Simulation summary

formula & space group & method & RPA energy of formation ΔE_f [eV per atom] & cohesive energy E_coh from ACFDT-RPA [eV per atom] & experiment \\
\hline
cubic Ca2Si & - & the RPA on formation and cohesion (on PBEsol's orbitals) & -0.48 & 2.94 & Ca2Si (Pnma): formation enthalpy = -168 kJ/mol (powder, 298 K, Knudsen effusion mass spectrometry and microbalance) \\
BaTl & I4/mmm & the RPA on formation and cohesion (on PBEsol's orbitals) & -0.45 & 2.40 & - \\